With PBEsol, we obtain for 2H-Ag (+2.4% biaxial strain in the (10-10) plane) a density of states within about 0.2 eV of the Fermi energy of 0.287 states/eV per atom, a Fermi velocity averaged over the Fermi surface of 13.28 10⁵ m/s and a ⟨σ_∥⟩ (tension positive) of 3.252 GPa.
With PW91, we obtain for Ta2TiIrO8 in Imm2 a calculated band gap of 0.00 eV.
Calculations on Mo4S3Se5 in Pm (+0.5% uniaxial strain along [100]) with PBE+D3(BJ) yield an a of 5.612 Å, a unit-cell edge length b of 3.225 Å, a unit cell dimension c of 12.56 Å, a density of 6.391 g/cm^3, an average distance from each atom to its closest neighbor of 2.454 Å and a smallest first-neighbour distance of sulfur of 2.399 Å.
With r2SCAN+rVV10, we obtain for Pd6GeSi2 in P-62m a density of states within about 0.2 eV of the Fermi energy of 0.202 states/eV per atom.
With PBEsol, we obtain for CaLaAlO4 in I4mm an electron effective mass m* of 0.63 m₀.
With r2SCAN, we obtain for HfVO4 in P4/mmm a density of states within about 0.2 eV of the Fermi energy of 0.135 states/eV per atom, a near-E_F spin polarization of 99.83 % and a max. atomic spin moment m_s of 1.105 μ_B.
Calculations on 2H-Au (+5.4% shear strain between [1-100] and [0001]) with EAM (force field) yield a softest optical mode frequency at q = 0 (negative if unstable) of 46.92 cm-1.
Calculations on GeO2 in P6_422 with HSE03 yield a calculated minimum direct band gap of 5.081 eV. In experiments on GeO2 (rutile, P42/mnm), the band gap is 4.68 eV.
Calculations on WVSi2 in Pmc2_1 with PBEsol (remark: doubtful: it includes the strain energy of another functional's geometry) yield a ΔE_f of -0.28 eV per atom.
With LDA, we obtain for RuPdNi2Ge4 in Pm (+1.5% biaxial strain in the (001) plane) a density of states within about 0.2 eV of the Fermi energy of 0.393 states/eV per atom.
With PET-MAD-S 1.6 (machine-learned potential), we obtain for B1 LiCl (-2% uniaxial strain along [111]) an energy difference ΔE with respect to the unstrained lattice of 1.275 meV atom⁻¹ and a uniaxial stress σ (positive in tension) of -1.225 GPa.
Calculations on LiNb2O5 in Cmmm (+1.5% uniaxial strain along [010]) with optB88-vdW yield a V/N of 12.5 Å³/atom.
Calculations on K2TaNbO6 in Pm (-3% biaxial strain in the (001) plane) with HSE06@PBE yield a calculated minimum direct band gap of 4.470 eV.
With r2SCAN, we obtain for tetragonal BaTiO3 in P4mm (-0.5% uniaxial strain along [100]) an energy difference ΔE with respect to the unstrained lattice of 0.272 meV atom⁻¹ and a uniaxial stress σ (positive in tension) of -1.178 GPa.
Calculations on A-Gd2O3 (-2% uniaxial strain along [11-20]) with PBE yield a max. atomic spin moment m_s of 6.880 μ_B.
Calculations on BiRuAl2O6 in R3 (at 5 GPa) with r2SCAN yield a density of states within about 0.2 eV of the Fermi energy of 0.376 states/eV per atom, a near-E_F spin polarization of -99.93 % and a max. atomic spin moment m_s of 0.789 μ_B.
Calculations on a 2D form of In2Ga2Se3Te (+3% biaxial strain in its plane) with PBE (remark: doubtful) yield an electron affinity χ of 4.42 eV.
With PBE, we obtain for MnIr2Au in Pmm2 (on the lattice of MnCo2Au) a density of states within about 0.2 eV of the Fermi energy of 0.988 states/eV per atom, a Fermi velocity averaged over the Fermi surface of 2.010 10⁵ m/s, a near-E_F spin polarization of -0.24 % and a max. atomic spin moment m_s of 3.016 μ_B.
With MACE-MPA-0 (machine-learned potential), we obtain for hexagonal La2O3 in P-3m1 a V/N of 16.5 Å³/atom. In experiments on La2O3 (Ia-3), the volume is 18.62 Å³/atom (diffraction).
With PBE, we obtain for PdAuCu2Sn2 in Fmm2 a V/N of 17.9 Å³/atom.
With PBE, we obtain for Pb5S2Se2Te in I-4m2 (remark: without LO-TO splitting) a top zone-centre optical mode of 199 cm-1.
With PBEsol, we obtain for CaPb3Se2S2 in P4/mmm a softest optical mode frequency at q = 0 (negative if unstable) of 32.26 cm-1.
Calculations on Gd6Ni13Cd4 in Im-3m with PBE+U yield a ΔE_f of -0.29 eV per atom.
With PBEsol, we obtain for LaYRu6Sn4 in P6/mmm a calculated band gap of 0.00 eV.